Computed values

r²SCAN predicts that the point defect Cd<sub>Lu</sub> in Lu<sub>2</sub>Si<sub>2</sub>O<sub>7</sub> (C2/m) (1 in 6) has an a-axis length of 6.742 Å, a b of 8.899 Å, a lattice constant c of 4.745 Å, a mean distance between the dopant and its 6 nearest neighbours of 2.323 Å and a lattice volume change on a per-atom basis of 0.850 %. HSE06 gives α-AlCuBr<sub>4</sub> a theoretical band gap E<sub>g</sub> of 3.91 eV. When it is measured, the optical gap is 4.39 eV (powder, diffuse reflectance onset).